ZrTe2 (space group P-3m1, no. 164), nanosheet, 2-layer | PBE+D3(BJ) | work function φ 4.88 eV
Zr3Si2, (100) surface slab, ca. 11 Å thick, outermost silicon exchanged for carbon | DFT-LDA | work function φ 2.77 eV
GaCuO2 (space group R3m, no. 160), nanosheet, 2-layer | rev-vdW-DF2 (remark: doubtful) | work function φ 4.88 eV
BiIn (space group P4/nmm, no. 129), (001)-oriented surface, 20.1 Å thick film | DFT (PBE) | work function φ 4.29 eV
NbTaC2 (space group P4/mmm, no. 123), (110)-oriented surface, 6.7 Å thick film | r²SCAN+D3(BJ) | work function φ 3.45 eV
IrMn3, (0001) surface slab, ca. 8 Å thick, outermost manganese exchanged for magnesium | r2SCAN meta-GGA | work function φ 4.15 eV
WVN2 (space group Imm2, no. 44), (100)-oriented surface, 4.2 Å thick film | r2SCAN meta-GGA | work function φ 4.12 eV
ThCr2Si2-type Fe2BaAs2, (101)-oriented surface, 7.5 Å thick film | DFT (PBEsol) (remark: doubtful) | work function φ 3.19 eV [experiment: Fe2BaAs2 (122-type iron arsenide, I4/mmm): work function = 1.8 eV ((001) face, photoemission spectroscopy)]
CuIr (space group R-3m, no. 166), (11-20)-oriented surface, 6.7 Å thick film | vdW-DF-cx | work function φ 4.69 eV
IrCo (space group R-3m), (11-20) surface, 6.5 Å film | DFT-LDA | work function φ 4.99 eV
WZrS4, nanosheet | HSEsol (remark: doubtful: this k-mesh is coarse for a metal) | work function φ 5.37 eV
MoReS3Se (space group Pm), sheet, 1 layer | DFT (PBE) (remark: doubtful) | work function φ 4.61 eV
awaruite (FeNi3), (111)-oriented surface, 4.1 Å thick film | revPBE | work function φ 4.82 eV
Sb, (0001) surface slab, ca. 11 Å thick, outermost antimony exchanged for tin | HSE06 hybrid DFT (remark: doubtful: this k-mesh is coarse for a metal) | work function φ 4.69 eV
hexagonal WSi2, (0001)-oriented surface, 6.6 Å thick film | r2SCAN meta-GGA | work function φ 4.29 eV [experiment: WSi2 (I4/mmm): work function = 4.7 eV (approximate mid-value of reported values)]
TiSSe, P atom occupying a S lattice site in a sheet, 1/12 substitution | DFT (PBE) (remark: doubtful) | work function φ 5.66 eV
MoWNb, (010) surface slab, thickness ≈ 9 Å, indices referred to the ordered cell | DFT (PBE) | work function φ 4.52 eV
fcc Ni, (111)-oriented surface, 4.1 Å thick film | r2SCAN meta-GGA | work function φ 5.00 eV [experiment: work function = 5.4 eV (single crystal, (111) face, photoemission)]
RuTaN (space group P4/nmm, no. 129), (100)-oriented surface, 7.6 Å thick film | DFT (PBE) | work function φ 4.31 eV
NiCoGe2 (space group Pmc2_1, no. 26), (010)-oriented surface, 11.7 Å thick film | DFT-LDA | work function φ 4.47 eV
Cd (space group Fm-3m), (001) surface, 11.3 Å film | PBE+D3(BJ)+SOC | work function φ 4.16 eV [experiment: Cd (P63/mmc): work function = 4.1 eV (value at 0 K)]
PdCo (space group P-3m1, no. 164), (10-10)-oriented surface, 6.8 Å thick film | vdW-DF2 | work function φ 5.05 eV
NbWSi4, (001) surface slab, ca. 12 Å thick, outermost silicon exchanged for germanium | DFT (PBEsol) | work function φ 4.31 eV
AgHf2 (space group I4/mmm, no. 139), (001)-oriented surface, 5.9 Å thick film | DFT (PBE) | work function φ 3.84 eV